Within r²SCAN+D3(BJ), a sheet of ordered CdI1.5Cl0.5 is found to have an EA of 3.94 eV.
Co4Ni2PtCu5 (Pmm2) was studied in PET-OMat-S (machine-learned potential), where its v_t (polycrystal) equals 2.460 km/s and its Debye temperature from elastic wave velocities equals 362.2 K.
Within PBE, a (110) film of aluminum nitride (thickness of about 11 Å, with substitution of the outermost Al by B) is found to have an EA of 5.40 eV.
Within SevenNet-l3i5 (machine-learned potential), Hf4Ti4C5 (C2/m) is found to have a compression modulus of 166 GPa.
a (001)-oriented Ni3Cd2Sn2 surface (C2/m) (4.9 Å thick layer) was studied in MACE-MPA-0 (machine-learned potential), where its surface formation energy equals 0.75 J/m².
a (11-20)-oriented ordered NaLiTe0.5Se0.5 surface (R3m) (9.4 Å thick layer) was studied in PBEsol+D3(BJ), where its EA equals 2.23 eV.
A (100) film of silica (thickness: approx. 10 Å) was studied in revPBE, where its E_vac − E_VBM equals 8.45 eV.
Within GLLB-SC, a sheet of BiSbSeTe2 (R3m) (thickness 1 layer) is found to have a calculated min. direct gap of 1.660 eV.
CaF2-type AuIn2 was studied in r2SCAN (remark: doubtful), where its mean density of states in a window of roughly ±0.4 eV centred on E_F equals 0.299 states/eV per atom.
The neutral O vacancy (V_O) (4-fold site) in Hf3NbO8 (I-42m) (24-atom supercell) was studied in PBEsol (remark: doubtful), where its mean density of states in a window of roughly ±0.4 eV centred on E_F equals 0.326 states/eV per atom.
Within PBE+D3(BJ), a sheet of In4Ga2Se5S (Cm) (thickness 1 layer) is found to have a cleavage energy of 0.31 J/m².
A Se-on-Cl substitution (Se_Cl) in potassium chloride (1/16 substitution) was studied in PBE, where its calculated largest energy gap near the Fermi level equals 3.654 eV and its calculated ε(lowest unoccupied) − ε(highest occupied) equals 0.000 eV. Experiment gives undoped KCl (Fm-3m) a band gap of 8.7 eV.
Within PBE+D3, the (0001) surface of α-Ga2O3 (R-3c) (4.5 Å film) (remark: doubtful: it includes the strain energy of another functional's geometry) is found to have a surface formation energy of 1.37 J/m².
Within PET-OMAD-S (machine-learned potential), ordered NaBr0.5Cl0.5 (P4/mmm) is found to have a volume of 24.2 Å3/atom.
Within PBEsol, a (101) film of MnFe (about 8 Å thick ({111} on the underlying cubic axes), with Pd for the outermost Mn) (remark: doubtful: the cells may be in different spin or electronic states, so their differences needn't come from the stated change) is found to have a total magnetic moment per atom of 0.65 μB per atom.
Within PBE0, Ca substituting for Na in NaLaTi2O6 (I-42m) (1 in 4) (remark: doubtful) is found to have a cell spin magnetic moment of 0.250 μ_B and a largest single-site spin moment (m_max) of 0.033 μ_B.